First-principles data

Within r2SCAN, a Ti3Nb13(210) slab in Pm-3m, no. 221 is found to have a surface energy σ of 2.25 J m⁻². CaRhBi in Pnma, no. 62 was studied in r2SCAN+rVV10, where its volume equals 22.8 Å³/atom. Within r2SCAN, the (10-10) surface of ZnMoN2 in P63mc is found to have an energy of oxygen adsorption with the regularized-restored SCAN (r²SCAN) functional of -1.85 eV, an energy of nitrogen adsorption with the regularized-restored SCAN (r²SCAN) functional of -1.36 eV and a r2SCAN adsorption energy of N relative to that of O of 0.484 eV. Within PBEsol, Ti4TaN4 in I4/m is found to have a calculated density of 7.57 g/cc, an energy relative to competing phases of 35 meV atom⁻¹ and a total density of states (TDOS) at E_F of 0.43 per eV per atom. Within r2SCAN+rVV10, an Aurivillius-phase CaBi2Ta2O9(110) slab in Cmc21, no. 36 (against: CdTe) is found to have an ionisation potential from a semi-local functional of 6.65 eV and a semilocal EA of 3.23 eV. Within r2SCAN+rVV10, Pb2GeTe2Se2 in P21/m, no. 11 is found to have a calculated density of 7.17 g/cc, an energy relative to competing phases of 35 meV atom⁻¹ and a cohesive energy per atom of 3.33 eV per atom. Within r2SCAN, Ca12Be17O29 in F-43m, no. 216 is found to have a volume of 11.8 Å³/atom. In experiments on Ca12Be17O29 (F-43m), the volume is 11.89 Å³/atom (diffraction). La2Bi in I4/mmm, no. 139 was studied in r2SCAN+rVV10, where its calculated density equals 7.96 g/cc, its energy relative to competing phases equals -32 meV atom⁻¹, its cohesive energy per atom equals 4.60 eV per atom and its total density of states (TDOS) at E_F equals 0.79 per eV per atom. a LaTi2Ir2(103) slab in I4/mmm, no. 139 was studied in r2SCAN, where its vacuum work function equals 3.33 eV. Cu2ZnSiTe3S in Cm, no. 8 was studied in r2SCAN, where its calculated density equals 5.46 g/cc, its energy relative to competing phases equals 48 meV atom⁻¹ and its cohesive energy per atom equals 3.27 eV per atom. Within r2SCAN, AgAl2 in Fm-3m, no. 225 is found to have a calculated density of 4.87 g/cc, an energy relative to competing phases of 26 meV atom⁻¹, a cohesive energy per atom of 3.36 eV per atom and a total density of states (TDOS) at E_F of 0.28 per eV per atom. Within r2SCAN, Ta3SiC2 in P63/mmc, no. 194 is found to have a bulk modulus of 265 GPa.